formula	symmetry	system	lab value	method	net magnetic moment μ [μB per atom]
α-iron (001) surface	-	8.5 Å film	-	PBEsol	2.62
Fe-Co-Ni compound FeCo2Ni	P4/mmm	(110)-oriented surface, 3.5 Å film	-	LDA	1.79
rutile vanadium dioxide (100) surface	P42/mnm	6.9 Å film	-	vdW-DF-cx	0.33
manganese palladium germanide MnPdGe	P-62m	-	net moment = 1.17 μB/atom (at 6 K)	PBEsol	1.11
Co-Ni compound CoNi4	C2/m	(001)-oriented surface, 10.5 Å film	-	PBEsol	0.86
Fe-Ni compound Fe3Ni2	-	thin (0001)-oriented layer, about 8 Å thick ({111} on the underlying cubic axes)	-	PBE	1.97
Mn-Co-Pt-Ni compound MnCoPtNi	Imma	-	-	PBEsol	1.18
nickel (Ni)	Fm-3m	-	saturation moment per atom = 0.61 μB (fcc)	LDA	0.63